Ba2H3Br (P-3m1)
functional: r2SCAN
density: 4.528 g/cm³
mean distance to the nearest neighbour: 2.777 Å
lattice constant a: 4.457 Å
lattice constant c: 7.623 Å
mean distance from the Br site to its 20 nearest neighbours: 3.865 Å
lab value: a = 4.449 Å (single crystal, single-crystal X-ray diffraction)

Sr2RuGa (R3m), -0.75% biaxial strain in the (0001) plane
functional: r2SCAN
volume: 32.7 Å³/atom

LaMnSbO6 (P312), -3% biaxial strain in the (10-10) plane
functional: MACE-MPA-0 (machine-learned potential)
remark: without LO-TO splitting
highest zone-center phonon: 684 cm-1

FeAu2Cu (P4/mmm)
functional: TM
formation energy: 0.07 eV/atom

RbMgSb (P4/nmm), at 0.5 GPa
functional: r2SCAN
remark: without LO-TO splitting
highest zone-center phonon: 265 cm-1

SrZrO3 (R-3c)
functional: r2SCAN
volume: 13.9 Å³/atom
lab value: SrZrO3 (Pnma): volume 13.79 Å³/atom (diffraction)

CsKSbH (P3m1)
functional: HSE06
computed smallest direct gap: 1.774 eV

ordered BaMnSn0.75Ge0.25 (I4mm)
functional: PBEsol
remark: not the ground state
elastic constant C13: 20.09 GPa
elastic constant C33: 43.71 GPa
elastic constant C44: 13.64 GPa
largest spin moment on one atom: 3.612 μB
Poisson's ratio (Hill average): 0.258
longitudinal speed of sound in a polycrystal: 3.112 km/s